DFT-LDA run on ZnCdO2 (P4/mmm, No. 123) (remark: doubtful) finished: density of states within about 0.2 eV of the Fermi level = 0.041 states/eV per atom
GFN1-xTB (tight binding) run on rock-salt silver chloride (Fm-3m, No. 225), (111) biaxial strain, ε∥ = +2.4%, ε⊥ = 0 (remark: without LO-TO splitting) finished: highest zone-center phonon frequency = 100 cm⁻¹ [observed: unstrained AgCl (Fm-3m): highest zone-centre phonon 119 cm⁻¹ (25 K, far-infrared reflection)]
DFT (PBEsol) run on CaCd2P2 (P-3m1, No. 164), +1% (0001) biaxial strain finished: volume = 22 Å³ per atom [observed: unstrained CaCd2P2 (P-3m1): volume 22.28 Å³/atom (diffraction)]
AM05 run on Cr3C2N (P-62m, No. 189), -1.6% (0001) biaxial strain (remark: doubtful) finished: density of states within about 0.2 eV of the Fermi level = 0.392 states/eV per atom, energy relative to the unstrained cell = 10.61 meV/atom, mean in-plane stress, positive in tension = -13.53 GPa
DFT (PBE) run on Pd2AuHg (Fm-3m) finished: theoretical band gap = 0.0 eV
GFN1-xTB (tight binding) run on Mo2S3Se (P2_1/m, No. 11), uniaxial strain ε = +0.5% along [010] (remark: doubtful: it relaxed to a cell whose proportions differ from the given one's by over 8%) finished: theoretical band gap = 1.0 eV [observed: Mo2S3Se (alloy, P63/mmc): optical gap 1.79 eV (1 layer, photoluminescence)]
DFT (PBE) run on W2Mo3 (C2/m, No. 12), uniaxial strain ε = +2% along [001] finished: theoretical band gap = 0.0 eV
PET-OMat-S (machine-learned potential) run on SnSi5 (P31m, No. 157) finished: formation energy = 0.1 eV per atom
DFT (PBE) run on orthorhombic lanthanum tantalate, +1.5% (001) biaxial strain (remark: doubtful) finished: hole mass (harmonic mean over directions) = 2.946 m_e
DFT (PBEsol) run on Ge2SbPO (Cm, No. 8), (100) biaxial strain, ε∥ = -2.25%, ε⊥ = 0 finished: mean distance to the nearest neighbour = 2.087 Å, shortest distance from P to its first shell of neighbours = 2.347 Å, longest distance from P to its first shell of neighbours = 2.368 Å
rSCAN run on lonsdaleite silicon finished: volume = 20 Å³ per atom [observed: Si (Fd-3m): volume 20.02 Å³/atom (diffraction)]
rSCAN run on Ta2TiCo9 (P-3m1, No. 164) (remark: doubtful: it includes the strain energy of another functional's geometry) finished: formation energy = -0.1 eV per atom
optB88-vdW run on AuBiCl4 (C2/m, No. 12) (remark: doubtful) finished: hole mass (harmonic mean over directions) = 1.817 m_e
revTPSS run on Cu2ZnHfS4 (I-4, No. 82), uniaxial strain ε = +2% along [110] finished: theoretical band gap = 1.4 eV
PET-OMat-S (machine-learned potential) run on In2AlN3 (I-4m2) finished: lowest optical phonon at the zone centre (negative if imaginary) = 102.9 cm⁻¹
DFT (PBE) run on NbIrGe (Pnma), +0.75% biaxial strain in the (001) plane finished: lattice constant a = 6.550 Å, lattice constant b = 3.952 Å, lattice constant c = 7.416 Å, density = 12.38 g/cm³, mean distance to the nearest neighbour = 2.550 Å, shortest distance from Ge to its first shell of neighbours = 2.469 Å [observed: NbIrGe (Pnma): a = 6.455, b = 3.892, c = 7.411 Å (diffraction, on the paper's own axes)]
DFT (PBEsol) run on Li4C2PN3 (Amm2, No. 38), uniaxial strain ε = +2.4% along [001] finished: lattice constant a = 5.630 Å, lattice constant b = 5.570 Å, lattice constant c = 9.183 Å, density = 1.439 g/cm³, mean distance to the nearest neighbour = 1.611 Å, shortest distance from C to its first shell of neighbours = 1.218 Å
r2SCAN+D3(BJ) run on AgAlSSe (R3m) finished: formation energy = -0.7 eV per atom
DFT (PBE) run on HfTaC2 (R-3m, No. 166), uniaxial strain ε = +0.8% along [1-100] finished: volume = 12 Å³ per atom
r2SCAN meta-GGA run on ThZr2O6 (C2/m, No. 12) finished: mean distance from the Zr site to its 6 nearest neighbours = 2.105 Å
r2SCAN meta-GGA run on Nb2Mo4IrPt (Pm), -0.8% uniaxial strain along [010] finished: density of states within about 0.2 eV of the Fermi level = 1.010 states/eV per atom, energy relative to the unstrained cell = 1.435 meV/atom, uniaxial stress, positive in tension = -3.482 GPa
vdW-DF2 run on In3P2As (I-4m2, No. 119) finished: bulk modulus = 42 GPa
DFT (PBE) run on CdZn7S8 (P3m1, No. 156) finished: lattice constant a = 3.884 Å, lattice constant c = 25.54 Å, density = 4.115 g/cm³, mean distance to the nearest neighbour = 2.365 Å, shortest distance from Cd to its first shell of neighbours = 2.495 Å, longest distance from Cd to its first shell of neighbours = 2.549 Å
DFT (PBEsol) run on Y2O3 (P-3m1), on the lattice of La2O3 finished: lowest optical phonon at the zone centre (negative if imaginary) = -71.53 cm⁻¹, mean electronic relative permittivity = 4.498, long-wavelength refractive index (mean over directions) = 2.121, birefringence (extraordinary less ordinary index) = -0.008 [observed: unstrained Y2O3 (Ia-3): electronic permittivity 3.64; unstrained Y2O3 (bixbyite, Ia-3): refractive index 1.91 (at 589 nm)]
DFT (PBEsol) run on Ca5Zn2O7 (C2/m) finished: density = 4.221 g/cm³, mean distance to the nearest neighbour = 2.180 Å, lattice constant a = 10.18 Å, lattice constant b = 4.696 Å, lattice constant c = 7.422 Å, β of the conventional cell = 100.6 °
TPSS run on In2GaAl3N6 (Cm), -2.25% biaxial strain in the (001) plane finished: theoretical smallest direct gap = 1.692 eV
bond-order (force field) run on wurtzite GaAs (P63mc), +1.5% uniaxial strain along [0001], other dimensions held finished: energy relative to the unstrained cell = 2.174 meV/atom, uniaxial stress, positive in tension = 2.033 GPa
DFT (PBEsol) run on NiPt (R-3m, No. 166) finished: volume = 13 Å³ per atom
DFT (PBEsol) run on Ge2Si3 (C2/m, No. 12), +2.4% (001) biaxial strain finished: volume = 22 Å³ per atom
DFT (PBE) run on SiSn (P-3m1, No. 164) finished: bulk modulus = 48 GPa
MACE-MPA-0 (machine-learned potential) run on lead(II) oxide, ultrathin sheet (remark: without LO-TO splitting) finished: highest zone-center phonon frequency = 414 cm⁻¹
DFT-LDA run on CoAgAl2 (P4/mmm, No. 123), lattice fixed to that of CoCuAl2 finished: density of states within about 0.2 eV of the Fermi level = 0.510 states/eV per atom, mean Fermi velocity = 4.771 10⁵ m/s, spin polarisation near the Fermi level = -11.03 %, largest spin moment on one atom = 0.200 μB